Simulation summary

formula	functional	calculated direct band gap [eV]	measured
wurtzite-derived MgGeN<sub>2</sub>	HSE06@PBE	3.853	MgGeN2 (Pna21): band gap = 4.28 eV (film, optical transmittance)